DFT results

According to PBE0@PBE, a 2D sheet of I₆Na₂Re in R3̄ (layer number N = 1) has a theoretical band gap of 3.2 eV.
At the PBE level, a (001) film of WGeSi (about 12 Å thick ({101} on the underlying tetragonal axes), with Pd for the outermost Ge) shows a density of states within about 0.2 eV of the Fermi level of 0.701 states/eV per atom.
According to r2SCAN+SOC, a neutral S-on-W antisite (S(W)) (site 1 of 2) in a sheet of NbS₆W₂ (27-atom host supercell) has a density of states within about 0.4 eV of the Fermi level of 0.353 states/eV per atom.
According to MACE-MPA-0 (machine-learned potential), a neutral Si vacancy defect (Vac(Si)) (next to 4 Ge) in Ge₂Si in P3m1 (supercell of 36 atoms, under silicon-rich conditions) has a defect formation energy of 2.1 eV.
According to PBEsol+D3, a neutral Si-on-C antisite (Si(C)) (site 3 of 3) in C₆Si₅Sn in C2 (relative to the pure elements, supercell of 36 atoms) (remark: doubtful: it includes the strain energy of another functional's geometry) has a defect formation energy of 3.0 eV.
According to LDA, a neutral Ge vacancy defect (Vac(Ge)) (next to 1 C) in C₂Ge₃Si₃ in P3m1 (relative to the pure elements, supercell of 32 atoms) (remark: doubtful: it includes the strain energy of another functional's geometry) has a defect formation energy of -0.2 eV.
At the LDA level, Au6AsPS6 in R3 shows a theoretical band gap of 1.3 eV.
According to PBEsol, the (010) surface of HfTaSi in Ima2 (6.3 Å film) has a mean distance to the nearest neighbour of 2.590 Å, a distance between the film's outermost nuclei of 4.968 Å and a shortest distance between two atoms of 2.463 Å.
According to PBE+D3(BJ), a Bi atom occupying a Sn lattice site (Bi(Sn)) in 1T-Se₂Sn in P3̄m1 (1 in every 9 substituted) has a lattice constant a of 3.860 Å, a lattice constant c of 5.997 Å, a mean distance from the doped site to its 6 nearest neighbours of 2.851 Å and a change in volume per atom of 1.027 %.
According to PET-OMAD-S (machine-learned potential), NbP in I4₁md has a volume of 16 Å³ per atom.
According to PET-OMAD-S (machine-learned potential), a W atom occupying a Mo lattice site (W(Mo)) in Al₁₂Mo₂NbTa in Pmmm (1 in every 4 substituted) has a substitution energy of 0.5 eV.
According to PBE, a neutral Rh vacancy defect (Vac(Rh)) in Al₂CoRh in P4/mmm (32-atom host supercell) has a largest shift of a host atom of 0.078 Å.
At the r2SCAN level, a Ti atom occupying a Ca lattice site (Ti(Ca)) in CaPd₅ in P6/mmm (+1.6% biaxial strain in the (0001) plane, 1/6 doping) (remark: doubtful: it includes the strain energy of another functional's geometry) shows a substitution energy of 1.8 eV.
At the PBEsol level, the CaMnSn(100) surface in P4/nmm (film thickness 8.9 Å) (remark: not the ground state) shows a density of states within about 0.2 eV of the Fermi level of 0.854 states/eV per atom, a spin polarisation near the Fermi level of -37.38 % and a largest spin moment on one atom of 3.287 μB.
At the LDA level, an Y atom occupying a La lattice site (Y(La)) in anti-Th3P4-type Bi₃La₄ (1 in every 16 substituted) shows a density of states within about 0.4 eV of the Fermi level of 1.036 states/eV per atom.
According to PBEsol, the (11-20) surface of BaSrNF in R3m (3.8 Å film) has a mean distance to the nearest neighbour of 2.385 Å, a distance between the film's outermost nuclei of 2.237 Å and a shortest distance between two atoms of 2.354 Å.
At the GFN1-xTB (tight binding) level, As₂Ga₅In₂P₅ in R3m shows a bulk modulus of 68 GPa.
According to PBE, the Pb₃Se₂Te(010) surface in P2₁/m (film thickness 6.6 Å) (remark: doubtful: it includes the strain energy of another functional's geometry) has a surface energy of 0.5 J/m².
At the PBE level, a Ta atom occupying a Zr lattice site (Ta(Zr)) (site 1 of 2) in a sheet of BrClN₂Zr₂ (1 in every 8 substituted) (remark: doubtful) shows a work function of 4.6 eV.
At the PBE level, the GeSiZr₂(010) surface in P2₁/m (film thickness 7.7 Å) shows a work function of 3.5 eV.
At the PBEsol level, a C atom occupying a N lattice site (C(N)) (next to 1 Al and 3 In) in Al₂InN₃ in P6₃mc (1 in every 18 substituted) shows a substitution energy of 3.7 eV.
According to PBE, AlAs₂In₃PSb in Pm has a density of 4.873 g/cm³, a mean distance to the nearest neighbour of 2.569 Å, a lattice constant a of 6.114 Å, a lattice constant b of 4.321 Å, a lattice constant c of 8.694 Å and a β of the conventional cell of 90.28 °.
According to PBEsol, HgS₂Zn in P3m1 has an energy of formation of -0.5 eV per atom.
At the PET-OMat-S (machine-learned potential) level, CdMgS₅Zn₃ in R3m shows an energy of formation of -0.9 eV per atom.
According to PBE, the GeSiTiZr(010) surface in P2₁/m (film thickness 3.7 Å) (remark: doubtful: it includes the strain energy of another functional's geometry) has a surface energy of 1.7 J/m².
According to PBEsol, the (100) surface of beta-Ga2O3 in C2/m (18.2 Å film) has an electron affinity of 5.2 eV. In experiments on the (100) surface of Ga2O3 (C2/m), the electron affinity is 4 eV (single crystal, (100) face, photoemission spectroscopy).
According to SCAN, a neutral S-on-Mo antisite (S(Mo)) (site 1 of 2) in Mo₂NbS₃Se₃ in P3m1 (36-atom host supercell) (remark: doubtful) has a density of states within about 0.4 eV of the Fermi level of 0.372 states/eV per atom.
According to PBEsol+D3, the Cu₃Sn(0001) surface in P6₃/mmc (film thickness 4.3 Å) has a density of states within about 0.2 eV of the Fermi level of 0.497 states/eV per atom.
According to PBE, the CuP₃Si₂(112̄0) surface in P3m1 (film thickness 3.7 Å) has a mean distance to the nearest neighbour of 2.192 Å, a distance between the film's outermost nuclei of 3.030 Å and a shortest distance between two atoms of 2.151 Å.
According to PET-MAD-S 1.6 (machine-learned potential), Si₂TiZr in Pmn2₁ (remark: without LO-TO splitting) has a top optical phonon of 418 cm⁻¹.
At the rev-vdW-DF2 level, a 2D sheet of r-BN (layer number N = 1) shows an ionization potential of 6.0 eV.
According to LDA, the GeN₂Zn(010) surface in P2₁/c (film thickness 15.9 Å) (remark: doubtful: it includes the strain energy of another functional's geometry) has a surface energy of 1.6 J/m².